DFT results

Li9NS3 (Pm-3m, cubic) was studied in HSE06+D3, where its volume per atom equals 11.6 Å³/atom.

CsLiBrCl (Cmcm, orthorhombic) was studied in r2SCAN+rVV10, where its volume per atom equals 30.9 Å³/atom.

the tin sulfide SnS2 (R-3m, rhombohedral) was studied in r2SCAN+rVV10, where its volume per atom equals 23.3 Å³/atom.

the rubidium barium oxide Rb2BaO2 (P21/c, monoclinic) was studied in r2SCAN, where its volume per atom equals 25.9 Å³/atom.

Within r2SCAN+rVV10, the yttrium tin selenide Y2SnSe (I41/amd, tetragonal) is found to have a volume per atom of 27.0 Å³/atom.

Within r2SCAN+rVV10, Rb2InGe4As7 (Cm) is found to have a volume per atom of 27.6 Å³/atom.

intermetallic La3Y2Bi3 (P63/mcm, hexagonal) was studied in r2SCAN+rVV10, where its volume per atom equals 32.0 Å³/atom.

Ag2ZnSiO4 (Pc, monoclinic) was studied in r2SCANh, where its volume per atom equals 12.9 Å³/atom. Experiment gives it a volume of 12.98 Å³/atom (diffraction).

Within r2SCAN, intermetallic TaNi2 (I4/mmm, tetragonal) is found to have a volume per atom of 12.9 Å³/atom. As measured, TaNi2 (I4/mmm) has a volume of 13.23 Å³/atom (diffraction).

Ca2Cu3O5 (Cmmm) was studied in r2SCAN+U, where its volume per atom equals 11.8 Å³/atom.

Within r2SCAN, intermetallic Ti5Ru3 (P4/mmm, tetragonal) is found to have a volume per atom of 15.1 Å³/atom.

the lithium yttrium sulfide Li5YS4 (P2/m, monoclinic) was studied in r2SCAN, where its volume per atom equals 17.4 Å³/atom.

Zn2Ni3SbO8 (R-3m, rhombohedral) was studied in r2SCAN, where its volume per atom equals 10.7 Å³/atom.

Within HSE06, AgIn2SbTe2 (I-4m2, tetragonal) is found to have a volume per atom of 34.5 Å³/atom.

CaCu5-type SrCu5 was studied in optB86b-vdW, where its volume per atom equals 15.8 Å³/atom. Measurements on SrCu5 (P6/mmm) find a volume of 16.21 Å³/atom (diffraction).

intermetallic Sc3Zn11 (Immm, orthorhombic) was studied in r2SCAN, where its volume per atom equals 16.0 Å³/atom.

Sc2GaAs (Cmcm) was studied in r2SCAN, where its volume per atom equals 20.4 Å³/atom.

Within r2SCAN, the strontium lanthanum silicide SrLaSi4 (I-4m2, tetragonal) is found to have a volume per atom of 22.4 Å³/atom.

Within r2SCAN, LuCu2O4 (I41/a) is found to have a volume per atom of 10.6 Å³/atom.

the potassium chromium oxide K2Cr4O13 (Pc, monoclinic) was studied in r2SCAN, where its volume per atom equals 15.8 Å³/atom. Experiment gives it a volume of 15.71 Å³/atom (173 K, diffraction).

Within r2SCAN, CuSbSe (Pmn21, orthorhombic) is found to have a volume per atom of 21.4 Å³/atom.

CdBeSe2 (I-42d) was studied in r2SCAN, where its volume per atom equals 22.2 Å³/atom.

NaNb3Te4O16 (P21/m, monoclinic) was studied in r2SCAN, where its volume per atom equals 14.2 Å³/atom. Experiment gives NaNb3Te4O16 (P21/m) a volume of 14.08 Å³/atom (diffraction).

LaHfRh (Pnma) was studied in r2SCAN+rVV10, where its volume per atom equals 23.4 Å³/atom.

Within HSE06, the magnesium hafnium nitride MgHfN2 (I41/amd, tetragonal) is found to have a volume per atom of 11.2 Å³/atom.

Within r2SCANh, Mg3BN3 (P63/mmc, hexagonal) is found to have a volume per atom of 12.3 Å³/atom. Experiment gives it a volume of 12.46 Å³/atom (diffraction).

Mn2Ga3 (P4132) was studied in r2SCAN, where its volume per atom equals 15.5 Å³/atom.

the calcium hafnium nitride CaHf3N4 (Cmmm, orthorhombic) was studied in r2SCAN, where its volume per atom equals 12.1 Å³/atom.

orthorhombic perovskite LaGaO3 was studied in r2SCAN+rVV10, where its volume per atom equals 11.8 Å³/atom. Measurements on it find a volume of 11.78 Å³/atom (diffraction).

Cu2HgSiTe2S2 (C2, monoclinic) was studied in r2SCAN+rVV10, where its volume per atom equals 23.0 Å³/atom.

the hafnium aluminum carbide Hf3Al3C5 (P63/mmc, hexagonal) was studied in r2SCAN, where its volume per atom equals 11.9 Å³/atom.

ZnInAsTe (I212121, orthorhombic) was studied in r2SCAN, where its volume per atom equals 28.6 Å³/atom.